We ran BLYP on BeN2OPb3 (P4/mmm) and found that its density of electronic states g(E) within roughly 0.2 eV on either side of the Fermi level is 0.279 states/eV per atom. When ClNa2O6Sc (R-3) is calculated with MACE-MPA-0 (machine-learned potential), the elastic constant C44 is 62.95 GPa, the Poisson's ratio (Voigt–Reuss–Hill average) is 0.281, the polycrystalline longitudinal elastic wave velocity vl is 7.472 km s⁻¹, the transverse elastic wave velocity in the polycrystal is 4.127 km s⁻¹ and the Debye temperature from elastic constants is 614.5 K. We ran HISS on AgMg3Zn2 (Amm2) and found that its calculated band gap is 0.00 eV. We ran DFT (r2SCAN) on 21R-CSi (remark: without LO-TO splitting) and found that its highest Γ-point phonon frequency is 961 cm⁻¹. Measurements on CSi (3C (zinc blende), F-43m) find a highest zone-centre phonon of 797.5 cm⁻¹ (292 K, FTIR reflectance). When CdMg2S4Zn (R3m) is calculated with DFT (r2SCAN), the enthalpy of formation is -1.27 eV atom⁻¹. When HfS2Se4Sn2 (P3m1) is calculated with rVV10, the enthalpy of formation is -0.71 eV atom⁻¹. When C2Ge2Pb3Sn (Pmm2) (+1.6% biaxial strain in the (001) plane) is calculated with DFT (r2SCAN), the distance from tin to the furthest atom in its first coordination sphere is 2.291 Å and the perpendicular strain ε⊥ along the (001) normal is -1.645 %. We ran r2SCAN+rVV10 on CrGeZr (I4/mmm) (remark: doubtful: the cells may be in different spin or electronic states, so their differences needn't come from the stated change) and found that its density of electronic states g(E) within roughly 0.4 eV on either side of the Fermi level is 0.574 states/eV per atom.